potassium lithium selenide KLiSe in P4/nmm by r²SCAN+rVV10 => bulk modulus B0 28 GPa
titanium cobalt silicide Ti4Co4Si7 in I4/mmm by DFT-r2SCAN => bulk modulus B0 199 GPa
Ti4SnSb in P-6m2 by DFT-r2SCAN => bulk modulus B0 118 GPa
SrC4H4O6·H2O in P21 by r²SCAN+rVV10 => bulk modulus B0 28 GPa
intermetallic Y2Ir in Pnma by DFT-r2SCAN => bulk modulus B0 75 GPa
strontium aluminum nitride Sr3Al2N4 in Pnna by DFT-r2SCAN => bulk modulus B0 94 GPa
thallium chromium sulfide TlCrS2 in R3m by DFT-r2SCAN => bulk modulus B0 64 GPa
Mg2Al2Te2S3 in P-3m1 by DFT-r2SCAN => bulk modulus B0 26 GPa
pyrite-type SiN2 by r²SCAN+rVV10 => bulk modulus B0 355 GPa [experiment: bulk modulus 354 GPa]
L12 NiPt3 in Pm-3m by DFT-r2SCAN => bulk modulus B0 254 GPa
cesium lithium zinc telluride CsLiZnTe2 in I-4m2 by r²SCAN+rVV10 => bulk modulus B0 25 GPa
ordered SnTe0.25S0.75 in Pm by r²SCAN+rVV10 => bulk modulus B0 31 GPa
CsNa2PrSb2O6 in P-3 by r²SCAN+rVV10 => bulk modulus B0 34 GPa
intermetallic Li3TmNi8 in R3m by DFT-r2SCAN => bulk modulus B0 126 GPa
manganese palladium boride Mn2PdB in Cmcm by DFT-r2SCAN => bulk modulus B0 132 GPa
full-Heusler Co2ZrSn by DFT-r2SCAN => bulk modulus B0 162 GPa
zinc titanium nitride ZnTi3N2 in P63/mmc by DFT-r2SCAN => bulk modulus B0 176 GPa
MnFe6Co5 in Cmmm by DFT-r2SCAN => bulk modulus B0 180 GPa
Ge3Te4 in R-3m by DFT-r2SCAN => bulk modulus B0 29 GPa
praseodymium cobalt oxide Pr3CoO6 in Cmc21 by r²SCAN+U => bulk modulus B0 126 GPa
α-SrAl2O4 by DFT-r2SCAN => bulk modulus B0 87 GPa
Mg2SnGeN4 in I-42m by DFT-r2SCAN => bulk modulus B0 152 GPa
CaAlSiO4F in C2/c by DFT-r2SCAN => bulk modulus B0 140 GPa
B2 RuGa in Pm-3m by DFT-r2SCAN => bulk modulus B0 227 GPa